compound; symmetry; system; observed; theory; remark; result
Ga2Sr2Si2PN5; P1; -; -; GGA-PBEsol; -; bulk modulus 131 GPa
AlBAs2; P-4m2; -3% biaxial strain in the (100) plane; -; HSE; -; calculated smallest direct gap 0.739 eV
Al2MgF8; C2/m; -; -; r²SCAN+D3(BJ); doubtful; highest zone-centre vibration of the computed cell 856.3 cm⁻¹
AlGa4BN6; R3; 6 GPa; -; HSE; -; lowest optical phonon at the zone centre (negative if imaginary) 167.7 cm⁻¹
AlInSc2N4; R-3m; -; -; PET-OMat-S+D3(BJ) (machine-learned potential); -; formation energy -1.30 eV/atom
T2-MgAl2C2; P-3m1; -; volume 11.49 Å³/atom (298 K, diffraction); GGA-PBEsol; -; volume 11.4 Å³/atom
BeCdSi2As4; I-4; -; -; PET-MAD-S 1.6+D3(BJ) (machine-learned potential); -; volume 21.0 Å³/atom
Rb3ClI2; P-3m1; -; -; GGA-PBEsol; -; formation energy -1.75 eV/atom